Calculated properties

When ordered In0.5Al1.5O3 in R-3 is calculated with MACE-MPA-0 (machine-learned potential), the formation energy from the elements is -2.73 eV/atom.

We ran HSE06@PBE on SnZn2GeO6 in R3 and found that its calculated minimum vertical band gap is 4.110 eV.

When Mn3Fe5 in Cmm2 is calculated with PET-OMat-S (machine-learned potential), the bulk modulus K is 158 GPa.

We ran PBE on SnTiBa2O6 in P4mm and found that its effective mass of electrons is 0.51 m₀.

We ran PBE on RuLaSr2O6 in R-3 (ε_biax = +1.5% in the (11-20) plane) and found that its volume is 15.3 Å3/atom.

We ran LDA on GeGa2Se4 in R-3m and found that its volume is 21.5 Å3/atom.

We ran PBE on Sn3In2Au3 in Pm (ε_biax = -1.2% in the (010) plane) (remark: doubtful) and found that its DOS near E_F (about ±0.2 eV) is 0.448 states/eV per atom.

We ran PET-OMAD-S (machine-learned potential) on Ni4YB in P6/mmm (ε_biax = +2.4% in the (10-10) plane) and found that its volume is 12.3 Å3/atom.

When FeCuP in P-62m is calculated with PBE, the volume is 12.0 Å3/atom.

When Li5TaO5 in C2/m (-1.6% uniaxial strain along [100]) is calculated with PET-MAD-S 1.6 (machine-learned potential), the ΔE vs. the undeformed cell is 1.243 meV per atom and the axial stress under uniaxial loading (tensile positive) is -2.591 GPa.

We ran PBE on GeZr2O6 in I4/mmm (at the lattice parameters of NbZr2O6) (remark: doubtful) and found that its DOS near E_F (about ±0.2 eV) is 0.030 states/eV per atom.

We ran PET-OMat-S (machine-learned potential) on MgCr2O4 in I41/amd (remark: doubtful) and found that its volume is 10.9 Å3/atom. When MgCr2O4 (I41/amd) is measured, the volume is 10.31 Å³/atom (diffraction).